DFT (PBE) run on trigonal MgZnTe2 [No. 156] finished: calculated max. energy gap near E_F = 1.364 eV, calculated E_gap (HOMO-LUMO) = 1.364 eV
RPBE+D3 run on In3AlO6 [R3], neutral Al vacancy, 40-atom cell finished: calculated max. energy gap near E_F = 1.684 eV, calculated E_gap (HOMO-LUMO) = 0.000 eV
HSE03 run on monoclinic LiPSe2 [No. 9], point defect As_{Se} (2-fold site), +2.4% biaxial strain in the (100) plane (indexed on the ordered cell), 1 in 16 finished: calculated max. energy gap near E_F = 0.561 eV, calculated E_gap (HOMO-LUMO) = 0.417 eV, total magnetic moment per cell = 0.999 μB, highest spin moment of any atom = 0.228 μB
PBE+D2 run on beta-silicon nitride [No. 176] finished: calculated max. energy gap near E_F = 4.340 eV, calculated E_gap (HOMO-LUMO) = 4.340 eV; vs experiment: Si3N4 (amorphous): band gap = 5.0 eV (approximate value)
PBE+U run on cubic Ni4TiGeO8 [No. 216] (remark: not the ground state) finished: calculated max. energy gap near E_F = 2.578 eV, calculated E_gap (HOMO-LUMO) = 2.578 eV
HSE06@PBE run on zinc-blende CdTe [F-43m], Mg substituting for Cd, 1 in 16 finished: calculated max. energy gap near E_F = 1.442 eV, calculated E_gap (HOMO-LUMO) = 1.442 eV; vs experiment: undoped CdTe (β, F-43m): band gap = 1.44 eV (300 K)
PBE+D3 run on trigonal Cu2AlGaO4 [No. 164], point defect Na_{Cu}, substitution level 1/8 finished: calculated max. energy gap near E_F = 0.998 eV, calculated E_gap (HOMO-LUMO) = 0.998 eV; vs experiment: undoped CuAl0.5Ga0.5O2 (alloy, R-3m): band gap = 2.84 eV (optical absorption)
HSE06@PBE run on tetragonal HfSnSiGeO8 [No. 119], neutral point defect V_{O} (2-fold site), 24-atom simulation cell finished: calculated max. energy gap near E_F = 2.004 eV, calculated E_gap (HOMO-LUMO) = 1.534 eV